Calculated properties

Q: What does r2SCAN give for H8Pd3Sc7 (P4/mmm, #123)?
A: The bulk modulus is 110 GPa.

Task: estimate the r²SCAN+U+rVV10 result for CoO6SnW (P-1, #2).
Answer: density 7.49 g/cm³

Task: estimate the r²SCAN+U+rVV10 result for AuCr2SbO4 (P3).
Answer: largest atomic moment 2.42 μB, magnetisation 0.00 T, size of the spin polarisation at Fermi level 3 % and lead of parallel spins over the best other order -59 meV per magnetic atom

Q: What does r2SCAN give for BaRu6O12 (P4/n)?
A: The shear modulus is 51.7 GPa and the Young's modulus is 139 GPa.

Task: estimate the HSE06 result for PbO2 (Fm-3m).
Answer: calculated band gap 0.0 eV
Measurements on PbO2 (β, P42/mnm) find an optical gap of 1.7 eV.

Task: estimate the HSE06 result for Cu2FeGaS4 (P222_1, #17).
Answer: calculated band gap 1.6 eV

Task: estimate the r²SCAN+U result for Fe2Fr3NiO6 (P-3, #147).
Answer: largest atomic moment 3.63 μB, magnetisation 0.00 T and lead of parallel spins over the best other order -392 meV per magnetic atom

Q: What does r²SCAN+rVV10 give for As2Se3V3 (P2_1/m, #11)?
A: The density is 5.76 g/cm³, the energy above competing phases is 55 meV/atom, the cohesive energy is 4.40 eV/atom and the states at Fermi level is 0.29 per eV per atom.

Q: What does r2SCAN give for kotulskite (PdTe)?
A: The calculated band gap is 0.0 eV.
In the lab, it shows a band gap of 0 eV (a metal, no gap).

Q: What does r2SCAN give for Co6NiTa (P4/mmm, #123)?
A: The volume is 11 Å³ per atom.

Q: What does r2SCAN give for BeMgO2 (Cmc2_1, #36)?
A: The net moment is 0.0 μB per atom.

Q: What does r²SCAN+U give for Cr12O17 (C2, #5)?
A: The largest atomic moment is 2.52 μB and the lead of parallel spins over the best other order is -66 meV per magnetic atom.